First-principles data

Formula; Symmetry; System; Theory; Remark; Maximum zone-center phonon frequency (no LO-TO splitting) [cm^-1]; experiment
Mn2CsB2; No. 139; -; MACE-MPA-0 (machine-learned potential); without LO-TO splitting; 599; -
Si3C; No. 160; -3% uniaxial strain parallel to [0001]; GFN1-xTB (tight binding); "doubtful: it relaxed to a cell whose proportions differ from the given one's by over 8%; without LO-TO splitting"; 676; -
CuPt-ordered GaAlAs2; R3m; -2.25% uniaxial strain along [0001], other dimensions held; PBE; without LO-TO splitting; 365; -
B1 TiC; -; +2% uniaxial strain parallel to [001]; PBEsol; without LO-TO splitting; 547; -
NiPt3Ti4Ge4; No. 160; -; PET-OMat-S (machine-learned potential); without LO-TO splitting; 302; -
BeZn2S2Se; Imm2; -; PBEsol; without LO-TO splitting; 544; -
CoSe; P63/mmc; -2.4% uniaxial strain along [0001]; r2SCAN; without LO-TO splitting; 251; -
ZnCdO2; No. 156; -1% equibiaxial strain in (0001); MACE-MPA-0+D3(BJ) (machine-learned potential); without LO-TO splitting; 542; -
BaPbHf2O6; Amm2; -; MACE-MPA-0 (machine-learned potential); without LO-TO splitting; 715; -
Pd8Ge3Si5; No. 8; -; PET-OMat-S (machine-learned potential); without LO-TO splitting; 347; -
Al2SeS; No. 187; -; PET-OMat-S+D3(BJ) (machine-learned potential); without LO-TO splitting; 470; -
GaAs; -; -2.4% equibiaxial strain in (001); PET-OMat-S (machine-learned potential); without LO-TO splitting; 262; unstrained GaAs (F-43m): highest zone-centre phonon = 268.2 cm⁻¹ (far-infrared ellipsometry)
HfSnS4; P21/m; on the lattice of HfTiS4; PET-OMat-S (machine-learned potential); without LO-TO splitting; 361; -
AlGaP2; No. 156; +1.5% [11-20] uniaxial strain, lateral dimensions fixed; PBE; without LO-TO splitting; 430; -
Al2Ru; No. 139; -; optB88-vdW; without LO-TO splitting; 441; -
TaSr2O2S2; No. 44; -; MACE-MPA-0 (machine-learned potential); without LO-TO splitting; 583; -
Li5In3O4; No. 6; -; SevenNet-l3i5 (machine-learned potential); "doubtful: it relaxed to a cell whose proportions differ from the given one's by over 8%; without LO-TO splitting"; 703; -
orthorhombic BaBr2; -; P = 2 GPa; PBEsol; without LO-TO splitting; 150; -
In3Y3Sc2O12; No. 146; -; MACE-MPA-0 (machine-learned potential); without LO-TO splitting; 619; -
B20 CoSi; -; -; GFN1-xTB (tight binding); without LO-TO splitting; 410; highest zone-centre phonon = 423.4 cm⁻¹ (B20 cubic, single crystal, 40 K, inelastic neutron scattering)
PtS2; No. 164; ε_biax = +1.6% in the (0001) plane, all other strains zero; r2SCAN+D3(BJ)-ATM; "doubtful: it relaxed to a cell whose proportions differ from the given one's by over 8%; without LO-TO splitting"; 335; PtS2 (P-3m1): highest zone-centre phonon = 343 cm⁻¹ (film, Raman)
Li3As2SbO6; No. 12; -; MACE-MPA-0 (machine-learned potential); without LO-TO splitting; 496; -
Ga2PSb; No. 160; -; PBE; without LO-TO splitting; 328; -
AlInOs2Sc4; No. 47; -; PET-OMat-S (machine-learned potential); without LO-TO splitting; 308; -
MoHfN2; No. 187; -; PBEsol; without LO-TO splitting; 552; -
Nb3AsP2; Cm; Cm order with 50% unlike pairs; PET-OMAD-S (machine-learned potential); without LO-TO splitting; 393; -
MoSe2; -; freestanding sheet, ε_biax = -0.5% in plane; MACE-MPA-0+D3(BJ) (machine-learned potential); without LO-TO splitting; 340; -
cubic PtRb2I6; -; ε_biax = +3% in the (001) plane, all other strains zero; PBEsol; without LO-TO splitting; 182; -
Sb2Se2Te; No. 166; -; PET-MAD-S 1.6+D3(BJ) (machine-learned potential); without LO-TO splitting; 206; -
ZnSnO2; No. 160; -; PBE; without LO-TO splitting; 478; -
hcp Ag; -; -; PBEsol; without LO-TO splitting; 178; -
ZnHg4Te5; No. 119; -; Stillinger-Weber (force field); without LO-TO splitting; 256; -